Computed values

Task: estimate the DFT-r2SCAN result for ZrIn3 (I4/mmm).
Answer: formation enthalpy -0.34 eV atom⁻¹

Q: What does DFT-r2SCAN give for Zr4InN3 (P6_3/mmc, #194)?
A: The formation enthalpy is -1.59 eV atom⁻¹.

Q: What does DFT-r2SCAN give for BaZn2O3 (Immm) (no spin)?
A: The formation enthalpy is -2.03 eV atom⁻¹.

Q: What does r2SCAN+rVV10 give for ZnMg2S3 (Cmc2_1, #36)?
A: The formation enthalpy is -1.41 eV atom⁻¹.

Q: What does DFT-r2SCAN give for AgCu8 (I4/mmm, #139)?
A: The formation enthalpy is 0.05 eV atom⁻¹.

Q: What does HSEsol give for ZrTl2Se3 (P2_1/m, #11)?
A: The formation enthalpy is -1.01 eV atom⁻¹.

Task: estimate the r2SCAN+rVV10 result for cadmium thiogallate (Ga2CdS4).
Answer: formation enthalpy -0.84 eV atom⁻¹

Task: estimate the DFT-r2SCAN result for InSbS4 (I-4, #82).
Answer: formation enthalpy -0.34 eV atom⁻¹

In the lab, Cs2Te (Pnma) shows a formation enthalpy of -363 kJ/mol (at 298.15 K, by solution calorimetry).
Task: estimate the r2SCAN+rVV10 result for Cs2Te (Fm-3m).
Answer: formation enthalpy -1.24 eV atom⁻¹

Q: What does DFT-r2SCAN give for In2GeSe (I-42d, #122)?
A: The formation enthalpy is -0.34 eV atom⁻¹.

Task: estimate the DFT-r2SCAN result for delafossite CuTaN2 (R-3m).
Answer: formation enthalpy -0.70 eV atom⁻¹

Q: What does DFT-HSE06 give for Cd4ZnO5 (R3m)?
A: The formation enthalpy is -1.07 eV atom⁻¹.

Task: estimate the DFT-r2SCAN result for MoVLiO6 (Cm, #8).
Answer: formation enthalpy -2.32 eV atom⁻¹

Q: What does DFT-r2SCAN give for quaternary Heusler SnNiCoMn?
A: The formation enthalpy is -0.21 eV atom⁻¹.

Q: What does DFT-r2SCAN give for AlBaGe5O2N7 (P1, #1)?
A: The formation enthalpy is -0.89 eV atom⁻¹.

Q: What does r2SCAN+U+rVV10 give for VSnLiO4 (Imma, #74)?
A: The formation enthalpy is -2.23 eV atom⁻¹.

Task: estimate the r2SCAN+rVV10 result for Bi2AgAc (P4/nmm, #129).
Answer: formation enthalpy -0.68 eV atom⁻¹

Task: estimate the r2SCAN+U result for MnPbSrS4 (Fdd2, #43).
Answer: formation enthalpy -1.08 eV atom⁻¹

Q: What does DFT-r2SCAN give for CuZn2GaS4 (I-42m)?
A: The formation enthalpy is -0.84 eV atom⁻¹.

Task: estimate the vdW-DF3-opt2 result for CdI2-type ZrSe2.
Answer: formation enthalpy -1.36 eV atom⁻¹

Task: estimate the DFT-HSE06 result for La2SrTe4 (I-42d, #122).
Answer: formation enthalpy -1.89 eV atom⁻¹

Task: estimate the DFT-r2SCAN result for Fe3In3Sn4 (Im-3m).
Answer: formation enthalpy 0.15 eV atom⁻¹

Q: What does DFT-r2SCAN give for YNiP2 (I-4m2)?
A: The formation enthalpy is -1.15 eV atom⁻¹.

Task: estimate the DFT-r2SCAN result for rhombohedral perovskite AlBiO3.
Answer: formation enthalpy -2.26 eV atom⁻¹

Q: What does r2SCAN+rVV10 give for Cu3SiTe4 (I-42m)?
A: The formation enthalpy is -0.12 eV atom⁻¹.

Q: What does DFT-r2SCAN give for Ni3Co3Fe (P6_3/m, #176)?
A: The formation enthalpy is -0.05 eV atom⁻¹.

Q: What does DFT-r2SCAN give for NiPtSi2 (P21/m)?
A: The formation enthalpy is -0.59 eV atom⁻¹.

Q: What does DFT-r2SCAN give for Th2BiN2 (I4/mmm, #139)?
A: The formation enthalpy is -1.73 eV atom⁻¹.

Q: What does DFT-r2SCAN give for SrSi7P10 (P1, #1)?
A: The formation enthalpy is -0.34 eV atom⁻¹.

Task: estimate the DFT-PBEsol result for V3CP (Cmcm, #63).
Answer: formation enthalpy -0.80 eV atom⁻¹

Q: What does DFT-r2SCAN give for Al3BN4 (Cm, #8)?
A: The formation enthalpy is -1.31 eV atom⁻¹.

Q: What does r2SCAN+U give for CuNa4O3 (Cc, #9)?
A: The formation enthalpy is -1.30 eV atom⁻¹.